Q: What does PBE give for CdFeTe₂ (space group P-4m2) (+2% biaxial strain in the (001) plane)?
A: The V/N is 31.8 Å^3/atom.

Q: What does PBEsol give for Sn2NF4I (space group Pmmm)?
A: The V/N is 22.7 Å^3/atom.

Task: estimate the PBE result for Ga₄P₃Sb (space group Amm2) (+0.5% uniaxial strain along [100]).
Answer: V/N 23.1 Å^3/atom

Task: estimate the PBEsol result for Sc₃GaN₄ (space group R-3m).
Answer: V/N 10.7 Å^3/atom

Task: estimate the PET-OMat-S (machine-learned potential) result for TaWMo2C4 (space group P-6m2) (+3% uniaxial strain along [1-100]).
Answer: V/N 12.4 Å^3/atom

Task: estimate the PET-OMAD-S (machine-learned potential) result for GeBiTe₂ (space group R-3m) (P2/m order with 50% unlike pairs).
Answer: V/N 28.7 Å^3/atom

Q: What does PET-OMat-S+D3(BJ) (machine-learned potential) give for W₂Mo₂S₃Se₅ (space group Cm) (+1% biaxial strain in the (100) plane)?
A: The V/N is 19.2 Å^3/atom.

Task: estimate the PBEsol result for yttrium(III) nitride (space group P-6m2).
Answer: V/N 14.4 Å^3/atom
Experimentally, YN (Fm-3m) has a volume of 14.50 Å³/atom (diffraction).

Q: What does PET-MAD-S 1.6+D3(BJ) (machine-learned potential) give for Pb2SnTiO6 (space group P4/mmm) (at 3 GPa)?
A: The V/N is 12.6 Å^3/atom.

Q: What does PBE give for calcium trisulfide (space group Pmm2) (at 2 GPa) (remark: doubtful: the k-mesh, or the interpolation on it, may be too coarse)?
A: The V/N is 21.3 Å^3/atom.

Q: What does optB88-vdW give for MgPb₃ (space group Pm-3m)?
A: The V/N is 29.3 Å^3/atom.

Q: What does PBE give for Ru₅Pt₃ (space group Pmm2)?
A: The V/N is 14.5 Å^3/atom.

Q: What does PET-OMat-S (machine-learned potential) give for FeCo₂Sn₃ (space group Cmmm)?
A: The V/N is 17.6 Å^3/atom.

Q: What does MACE-MPA-0 (machine-learned potential) give for PbSn₄S₅ (space group I4/mmm) (-1% uniaxial strain along [001])?
A: The V/N is 25.4 Å^3/atom.

Q: What does PBE give for CoAuSe4 (space group P21/c) (+1% biaxial strain in the (001) plane)?
A: The V/N is 19.9 Å^3/atom.

Q: What does PBEsol give for Zn₂SSe (space group R3m) (at 1 GPa)?
A: The V/N is 20.4 Å^3/atom.

Task: estimate the PBE+U result for MnCrNiO₄ (space group Cmcm).
Answer: V/N 12.0 Å^3/atom

Task: estimate the PBE result for Ge₂SSe (space group Pmmn).
Answer: V/N 22.6 Å^3/atom

Task: estimate the r2SCAN+D3(BJ) result for Sr₄Bi₂PN (space group Amm2).
Answer: V/N 30.2 Å^3/atom

Q: What does PET-OMat-S (machine-learned potential) give for Pb₂SnSSe₂ (space group Immm) (-1.5% uniaxial strain along [100])?
A: The V/N is 28.3 Å^3/atom.

Q: What does r2SCAN give for HfTa₂W₂C₅ (space group Imm2) (+1.2% uniaxial strain along [010])?
A: The V/N is 11.1 Å^3/atom.

Task: estimate the r2SCAN result for polar orthorhombic zirconium(IV) oxide.
Answer: V/N 11.4 Å^3/atom
As measured, it has a volume of 11.28 Å³/atom (diffraction).

Q: What does PBEsol give for ZrVTa₂Ti₂C₆ (space group P3m1) (-3% biaxial strain in the (0001) plane)?
A: The V/N is 10.1 Å^3/atom.

Q: What does PBE+D3(BJ) give for InGaSSe (space group R3m) (+3% uniaxial strain along [11-20])?
A: The V/N is 25.6 Å^3/atom.